Calculated properties

* NpO2F2 (neptunyl fluoride) in R-3m, no. 166, 2D sheet, number of layers: 1: mBEEF largest local magnetic moment (spin contribution) 1.081 μ_B
* AgCrTiS4 in I2_12_12_1, no. 24: r²SCAN largest local magnetic moment (spin contribution) 2.891 μ_B
* Ba3RhC3N3 in P6_3/m, no. 176, Al_C, substituted fraction x = 1/12: r2SCAN+D3(BJ) largest local magnetic moment (spin contribution) 0.031 μ_B
* Pb2TaRuO6 in R-3, no. 148, (11-20) surface, 5.6 Å thick: r2SCAN+rVV10 largest local magnetic moment (spin contribution) 0.553 μ_B
* NiTeO2 in R-3m, neutral Te-on-Ni antisite, 32-atom cell: HSE largest local magnetic moment (spin contribution) 1.734 μ_B
* USAs in P4/nmm, no. 129: HSE largest local magnetic moment (spin contribution) 2.297 μ_B [measured: ordered moment 1.24 μB (for U, 4 K, neutron powder diffraction)]
* KRbU2O6 in Fm-3m: LDA+U+SOC largest local magnetic moment (spin contribution) 0.646 μ_B, largest single-atom μ_orb (magnitude) 1.157 μ_B
* MgZn2NiO4 in Cmmm, no. 65: PBEsol+U largest local magnetic moment (spin contribution) 1.743 μ_B, alloy formation enthalpy from the Cmmm parent compounds Mg3NiO4 and Zn3NiO4 -4.191 meV/atom
* perovskite KNiF3 in Pm-3m: WC largest local magnetic moment (spin contribution) 1.557 μ_B [measured: ordered moment 1.9 μB (perovskite, for Ni, neutron diffraction)]
* LaCrCl2F4 in I4/mmm, no. 139: HSE largest local magnetic moment (spin contribution) 2.580 μ_B
* NiAgF2 in R-3m, no. 166, (11-20) surface, 8.7 Å thick: r²SCAN largest local magnetic moment (spin contribution) 1.740 μ_B
* Al4CO4 (aluminum tetraoxycarbide) in Cmc2_1, no. 36, Nb_Al (site 3 of 3), 4.17% Nb doping: r²SCAN (remark: doubtful: differences from other cells or methods may come from unequal k-meshes, smearings or other settings) largest local magnetic moment (spin contribution) 0.880 μ_B